- Nd<sub>3</sub>TaO<sub>7</sub> (Cmcm, no. 63): r2SCAN elastic constant (C11) 282 GPa, elastic constant (C12) 97.6 GPa, elastic constant (C13) 125 GPa, elastic constant (C22) 195 GPa, elastic constant (C23) 53.5 GPa, elastic constant (C33) 286 GPa
- Cs<sub>2</sub>CuCl<sub>4</sub> (Pnma, no. 62): r²SCAN+U+rVV10 magnetisation 0.026 T [experiment: Cs2CuCl4 (I4/mmm): saturation moment per atom = 0.1457 μB (along c, 2 K, magnetometry)]
- Sr<sub>4</sub>ZnIn<sub>3</sub> (P4/mmm, no. 123): r2SCAN formation energy -0.45 eV/atom
- ZrBeHg (Cmcm, no. 63): r2SCAN unscreened plasma energy of free electrons 3.41 eV, least unscreened plasma energy over polarisations 2.08 eV, lowest plasmon 7.09 eV, sunlight absorbed by an opaque piece 39 %, daylight through a 10 nm film 10 %, width of hyperbolic range 0.00 eV
- Ca<sub>3</sub>PbI<sub>8</sub> (R-3m, no. 166): r²SCAN+rVV10 nearest neighbours (Ca–I) 3.13 Å, nearest neighbours (Pb–I) 3.22 Å
- Lu<sub>2</sub>Fe<sub>12</sub>P<sub>7</sub> (P-6, no. 174): r2SCAN volume 12.3 Å³/atom
- RbFeSi<sub>3</sub>O<sub>8</sub> feldspar (P-1, no. 2): r²SCAN+U distance to the next valence band of its spin 0.08 eV
- Y<sub>6</sub>GeSi<sub>2</sub>S<sub>3</sub> (C2/m, no. 12): r2SCAN permittivity at 633 nm (ε1) 4.0, permittivity at 633 nm (ε2) 9.6
- ScCoB4 (Pbam): r2SCAN states at the Fermi level 0.31 per eV per atom
- Ruddlesden–Popper Cs<sub>2</sub>SnI<sub>2</sub>Cl<sub>2</sub> (I4/mmm, no. 139): HSE06 calculated least direct gap 2.02 eV, calculated band gap with spin-orbit coupling 1.84 eV, calculated least direct gap with spin-orbit coupling 1.84 eV [experiment: optical gap = 2.62 eV, band gap = 2.62 eV]
- Ag<sub>3</sub>PuCl<sub>2</sub>F<sub>6</sub> (C2/m, no. 12): r²SCAN+U formation energy -2.07 eV/atom
- CoRu<sub>5</sub>Ga<sub>6</sub> (Immm, no. 71): r2SCAN field gradient Vzz (Co) 0.98 ×10²¹ V/m², field gradient's asymmetry (Co) 0.69, quadrupole coupling size (Co) 9.91 MHz, highest NQR line (Co) 2.02 MHz